Calculated properties

BiCu₆In (Pmm2) by PBEsol (remark: doubtful: it includes the strain energy of another functional's geometry) -> energy of formation 0.1 eV/atom
AlBi₂FeO₆ (Pmm2) by rev-vdW-DF2 (remark: not the ground state) -> energy of formation -1.8 eV/atom
ordered Sn₀.₂Ge₀.₈S₀.₂Te₀.₈ (R3m) by LDA (remark: doubtful: it includes the strain energy of another functional's geometry) -> energy of formation -0.2 eV/atom
LiNbO3-type MgO₃Si by LDA (remark: doubtful: it includes the strain energy of another functional's geometry) -> energy of formation -3.0 eV/atom; vs expt.: MgO3Si (enstatite, Pbca): formation enthalpy = -1545.6 kJ/mol, or -3.2038 eV/atom (298.15 K)
N₂NbV (P-6m2) by PBEsol -> energy of formation -1.3 eV/atom
beta′-AgZn (Pm-3m) by PBEsol -> energy of formation -0.1 eV/atom; vs expt.: formation enthalpy = -13 kJ/mol
O₆SrTi₂Zr (P4/mmm) by PBE (remark: doubtful: it includes the strain energy of another functional's geometry) -> energy of formation -2.8 eV/atom
Ir₂PdPt₃Si₃ (Amm2) by PBEsol -> energy of formation -0.5 eV/atom
In2Al2As3P (P1) by r²SCAN+rVV10 (remark: doubtful: it includes the strain energy of another functional's geometry) -> energy of formation -0.5 eV/atom
Li2ScTaTe4 (P2/m) by PBE -> energy of formation -0.8 eV/atom
CoMoSi₂ (P4/mmm) by PBE -> energy of formation -0.3 eV/atom
KO₈Re₂V (P-3m1) by PBE+U -> energy of formation -2.2 eV/atom
CuHf₂Si₄Zn (P-4m2) by PBEsol -> energy of formation -0.5 eV/atom
GeRu₆Si₂ (P-62m) by MACE-MPA-0 (machine-learned potential) -> energy of formation -0.2 eV/atom
O₈Si₃Ti (C2/m) by PBEsol (remark: doubtful: it includes the strain energy of another functional's geometry) -> energy of formation -2.8 eV/atom
AuLa (Cmcm) by PET-OMat-S (machine-learned potential) -> energy of formation -0.9 eV/atom
Fe3Si (Fm-3m) by PBE -> energy of formation -0.3 eV/atom; vs expt.: formation enthalpy = -103.2 kJ/mol (298 K, calorimetry by Sommer)
NaSSeTi (Pmm2) by SevenNet-0 (machine-learned potential) -> energy of formation -1.1 eV/atom
Ag₅AuSn₂ (Pmm2) by PET-OMAD-S (machine-learned potential) -> energy of formation -0.1 eV/atom
rutile CrO₂ by SCAN (remark: doubtful: it includes the strain energy of another functional's geometry) -> energy of formation -2.3 eV/atom; vs expt.: formation enthalpy = -582.8 kJ/mol (298 K)
ordered Ca₀.₅Sr₀.₅NbO₃ (P4/mmm) by MACE-MPA-0 (machine-learned potential) -> energy of formation -2.9 eV/atom
IrPtSi₂ (Pmn2₁) by SevenNet-0 (machine-learned potential) -> energy of formation -0.7 eV/atom
SnGe3S2Se2 (Imm2) by PBE -> energy of formation -0.2 eV/atom
ordered Sn₀.₂₅Ge₀.₅Si₀.₂₅O₂ (P2/m) by PBE+D3(BJ) (remark: doubtful: it includes the strain energy of another functional's geometry) -> energy of formation -1.8 eV/atom
HgSe₂Sn (P-6m2) by PBE+D3(BJ) -> energy of formation -0.1 eV/atom
C₃Sn (P-4m2) by SCAN -> energy of formation 1.5 eV/atom
ordered AlSb₀.₈As₀.₂ (I-4) by PBEsol -> energy of formation -0.2 eV/atom
AuIn (R-3m) by PBE (remark: doubtful: it relaxed to a cell whose proportions differ from the given one's by over 8%) -> energy of formation -0.1 eV/atom; vs expt.: AuIn (phase not stated): formation enthalpy = -10.8 kcal/mol (298.15 K)
PtS₆Sn₂, sheet by WC (remark: doubtful: it includes the strain energy of another functional's geometry) -> energy of formation -0.4 eV/atom
SbSe₅Ta (I4mm) by LDA (remark: doubtful: it includes the strain energy of another functional's geometry) -> energy of formation 0.2 eV/atom
ordered ZnS₀.₅Se₀.₂₅Te₀.₂₅ (P3m1), P3m1 configuration, 30% heteroatomic pairs by PBE -> energy of formation -0.6 eV/atom
ordered Ag₃Ga₀.₅Al₀.₅F₆ (R-3m) by PBEsol -> energy of formation -1.7 eV/atom